Calculated properties

BaLaPd2Ga2, (11-20) film, about 9 Å thick, with Sn for the outermost Ga / DFT-HSE06 / calculated bandgap 0.0 eV
lanthanum platinum arsenide (La2Pt3As) [Fmmm], P replacing As, 1-in-6 replacement / DFT-r2SCAN / electronic density of states near the Fermi level (within about 0.4 eV) 0.435 states/eV per atom
TaMoSi [P-62m], Sb substituting for Si (6-fold site), 1 in 9 / HISS / electronic density of states near the Fermi level (within about 0.4 eV) 0.204 states/eV per atom
Y3Pt2Ni intermetallic [P21/m], (001) facet, 10.5 Å thin film / DFT-PBEsol / electronic density of states near the Fermi level (within about 0.2 eV) 0.723 states/eV per atom
La3NiCu3 intermetallic [C2/m] / DFT-r2SCAN / formation energy -0.2 eV per atom
iron fluoride (FeF2) [C2/m], (100) facet, 7.7 Å thin film / HSE03 (remark: not the ground state; doubtful) / CBM depth below vacuum 4.4 eV
rubidium palladium hydride (Rb2PdH6) [Fm-3m], Sr replacing Rb, 1-in-8 replacement / r2SCAN+rVV10 (remark: doubtful) / total spin magnetic moment of the cell 0.111 μ_B / largest on-site spin moment 0.006 μ_B
Zr5C4N [Immm] / DFT-r2SCAN / formation energy -1.3 eV per atom
YbMgGe [Pnma], neutral Mg-on-Ge antisite, 24-atom cell, from the pure elements / DFT-PBEsol / energy of formation 2.6 eV
molybdenum telluride (MoTe2) [P63mc] / DFT (LDA) / atomic volume 24 Å³ per atom; vs measured: MoTe2 (P63/mmc): volume 24.96 Å³/atom (diffraction)
RuIr4Co3 intermetallic [P4/mmm], (110) facet, 3.7 Å thin film / vdW-DF-cx / electronic density of states near the Fermi level (within about 0.2 eV) 2.041 states/eV per atom / spin polarisation in the vicinity of the Fermi level -16.48 % / largest on-site spin moment 1.588 μ_B
Ba4CaAl5Sn [P-6m2], neutral Al vacancy (3-fold site), 33-atom cell / DFT (LDA) (remark: doubtful: the average over energy may be far from the value at the Fermi level itself, and can even change the other way) / electronic density of states near the Fermi level (within about 0.4 eV) 0.443 states/eV per atom